First-principles data

Crystal & Symmetry & Case & Method & Remark & Cell volume per atom [Å³ per atom] & expt. \\
\hline
tetragonal Ba2MnWO6 (barium manganese tungstate) & I4/mmm & - & r2SCAN & not the ground state & 13.8 & - \\
La2Pd3Au4 & Fmmm & -3% biaxial strain in the (100) plane & PBEsol & - & 18.6 & - \\
BiSbSeTe2 & C2 & - & r2SCAN+D3(BJ) & - & 32.4 & - \\
cubic BeHg$_{3}$S$_{4}$ & No. 215 & - & PET-MAD-S 1.6 (machine-learned potential) & - & 22.5 & - \\
3R-LaCuO$_{2}$ & - & ε$_{biax}$ = +1.6% in the (10-10) plane & PET-OMat-S (machine-learned potential) & - & 18.6 & unstrained LaCuO2 (R-3m): volume 18.10 Å³/atom (diffraction) \\
TaPdHg2 & P4/mmm & - & PET-OMat-S (machine-learned potential) & - & 18.9 & - \\
monoclinic SrPb$_{5}$Se$_{6}$ & No. 12 & - & PBEsol & - & 28.7 & - \\
orthorhombic In$_{3}$B$_{2}$As$_{5}$ & No. 44 & - & MS0 & - & 21.6 & - \\
monoclinic FeCo$_{4}$Pd$_{8}$ & No. 12 & external pressure of 8 GPa & r2SCAN & - & 13.2 & - \\
tetragonal TiNbGa$_{2}$As$_{2}$ & No. 99 & - & TM & - & 16.5 & - \\
CH3F2NOS & P-1 & -2% biaxial strain in the (100) plane & HSE06+D3 & - & 11.2 & - \\
monoclinic C$_{12}$H$_{16}$CdN$_{2}$O$_{8}$ & No. 12 & external pressure of 6 GPa & r2SCAN+D3(BJ) & - & 7.8 & C12H16CdN2O8 (C2/m) at ambient pressure: volume 9.86 Å³/atom (293 K, diffraction) \\
orthorhombic BaCoO$_{2}$ & No. 67 & - & rigid-ion Morse (force field) & - & 15.2 & BaCoO2 (P3121): volume 16.62 Å³/atom (diffraction) \\
tetragonal NaZnBiSb & No. 139 & - & PBEsol & - & 26.5 & - \\
orthorhombic Na$_{2}$MgCl$_{2}$Br$_{2}$ & No. 65 & - & SevenNet-0+D3(BJ) (machine-learned potential) & - & 24.8 & - \\
trigonal La$_{3}$TiAl$_{2}$O$_{9}$ & No. 164 & ε$_{biax}$ = -1.5% in the (11-20) plane & MACE-MPA-0 (machine-learned potential) & - & 11.3 & - \\